DFT results

HSE06 predicts that Zn3WN4 (Pmn21) has a calculated smallest direct gap of 4.04 eV, a calculated electronic band gap Eg with SOC included of 3.83 eV, a density ρ of 7.36 g/cc and an energy relative to competing phases of -126 meV atom⁻¹. In the lab, Zn3WN4 (Pmn21) shows a band gap of 4.0 eV (powder, diffuse reflectance).
r2SCANh gives orthorhombic PbSe₃Te (Pnma) a calculated smallest direct gap of 0.90 eV, a calculated electronic band gap Eg with SOC included of 0.69 eV, a density ρ of 6.59 g/cc and an energy relative to competing phases of 32 meV atom⁻¹.
r2SCAN+rVV10 predicts that tetragonal Bi₂O₂Te (I4/mmm) has a calculated smallest direct gap of 1.46 eV.
HSE06 predicts that monoclinic Ba₂Bi₂O₅ (P2₁/c) has a calculated smallest direct gap of 3.00 eV and a calculated electronic band gap Eg with SOC included of 2.81 eV.
HSE06 predicts that stannite-type Cu₂GeSe₄Zn has a calculated smallest direct gap of 0.88 eV, a calculated electronic band gap Eg with SOC included of 0.80 eV, a density ρ of 5.45 g/cc and an energy relative to competing phases of 7 meV atom⁻¹. As measured, it has a density of 5.5 g/cm³ (tetragonal stannite, observed). As measured, Cu2GeSe4Zn (tetragonal) has a band gap of 1.63 eV. As measured, Cu2GeSe4Zn (I-4) has a band gap of 1.38 eV (powder, diffuse reflectance).
r²SCAN predicts that monoclinic LaN₃Ta (P2₁/c) has a calculated smallest direct gap of 0.86 eV.
HSE06 predicts that tetragonal OTeZr (P4/nmm) has a calculated smallest direct gap of 1.57 eV and a calculated electronic band gap Eg with SOC included of 1.09 eV.
r2SCANh predicts that stannite Cu₂GeHgTe₄ (I4̄2m) has a calculated smallest direct gap of 0.39 eV, a density ρ of 6.63 g/cc and an energy relative to competing phases of -9 meV atom⁻¹. Experiment gives Cu2GeHgTe4 (I-42m) a density of 6.783 g/cm³ (stannite, 300 K, X-ray).
HSE06 predicts that rhombohedral Sb₂Se₂Te (R3m) has a calculated smallest direct gap of 0.49 eV and a calculated electronic band gap Eg with SOC included of 0.15 eV.
HSE06 predicts that triclinic Ag₂AsCuO₄ (P1) has a calculated smallest direct gap of 1.70 eV.
HSE06 gives Sr3GeO (Pnma) a calculated smallest direct gap of 0.78 eV and a calculated electronic band gap Eg with SOC included of 0.74 eV.
r2SCAN+U gives rhombohedral CoMnO₃ (R3̄) a calculated smallest direct gap of 1.54 eV.
HSE06 predicts that orthorhombic O₁₀Sr₄Zr₃ (Pbca) has a calculated smallest direct gap of 5.36 eV and a calculated electronic band gap Eg with SOC included of 5.30 eV.
r2SCANh predicts that monoclinic CdO₂₈Ta₈Zn₇ (C2) (no spin) has a calculated smallest direct gap of 5.22 eV and a density ρ of 6.88 g/cc.
HSE06 gives rhombohedral B₂BaHfO₆ (R3̄c) a calculated smallest direct gap of 6.59 eV.
HSE06 predicts that rhombohedral LiO₆TaTe (R3) has a calculated smallest direct gap of 4.61 eV.
HSE06 predicts that orthorhombic Cs₂F₅Ho (Pnma) (remark: 4f levels left out) has a calculated smallest direct gap of 8.80 eV.
HSE06+D3 gives tetragonal La₂O₂Te (I4/mmm) a calculated smallest direct gap of 3.09 eV, a calculated electronic band gap Eg with SOC included of 2.66 eV, a density ρ of 6.84 g/cc and an energy relative to competing phases of -216 meV atom⁻¹.
HSE06 gives GeSi7 (P-43m) a calculated smallest direct gap of 0.96 eV, a calculated electronic band gap Eg with SOC included of 0.93 eV, a density ρ of 2.73 g/cc and an energy relative to competing phases of 6 meV atom⁻¹.
HSE06 predicts that K3Ta(O2)4 (I-42m) has a calculated smallest direct gap of 5.62 eV.
r2SCANh gives IrGa3 (P42/mnm) a calculated smallest direct gap of 0.46 eV, a density ρ of 9.57 g/cc and an energy relative to competing phases of 24 meV atom⁻¹.
HSE06 gives tetragonal Br₅InSn₂ (I4/mcm) a calculated smallest direct gap of 2.89 eV.
HSE06 predicts that orthorhombic CdCs₂I₄ (Pnma) has a calculated smallest direct gap of 3.90 eV and a calculated electronic band gap Eg with SOC included of 3.66 eV.
HSE06 gives Rb5DyO4 (Pmmn) (remark: 4f levels left out) a calculated smallest direct gap of 3.05 eV.
HSE06 gives NiIn2O4 (Imma) a calculated smallest direct gap of 1.99 eV, a density ρ of 6.74 g/cc and an energy relative to competing phases of 35 meV atom⁻¹.
HSE06 predicts that monoclinic Cd₂O₅Te (C2/c) has a calculated smallest direct gap of 2.29 eV and a calculated electronic band gap Eg with SOC included of 2.29 eV.
HSE06 predicts that cubic MgO₆Pb₂Te (Fm3̄m) has a calculated smallest direct gap of 4.21 eV and a calculated electronic band gap Eg with SOC included of 3.82 eV.
HSE06 predicts that Rb2MgWO2(AsO4)2 (P1) has a calculated smallest direct gap of 4.73 eV.
HSE06 predicts that rhombohedral Ba₂BiNbO₆ (R3̄) has a calculated smallest direct gap of 3.19 eV. In experiments on Ba2BiNbO6 (double perovskite, R-3), the smallest direct gap is 3.24 eV (film, UV-vis transmission and reflection).
HSE06 gives triclinic Mo₂RuSe₄ (P1̄) a calculated smallest direct gap of 0.86 eV and a calculated electronic band gap Eg with SOC included of 0.80 eV. As measured, Mo2RuSe4 (Chevrel phase, R-3) has a band gap of 1.3 eV.
HSE06 predicts that rhombohedral BiO₃Y (R3c) has a calculated smallest direct gap of 4.46 eV. When BiO3Y (defective fluorite-type cubic, Fm-3m) is measured, the smallest direct gap is 3.6 eV (film, spectroscopic ellipsometry and optical transmission).
HSE06 gives tetragonal Ag₂GeHgTe₄ (I4̄) a calculated smallest direct gap of 0.54 eV and a calculated electronic band gap Eg with SOC included of 0.27 eV.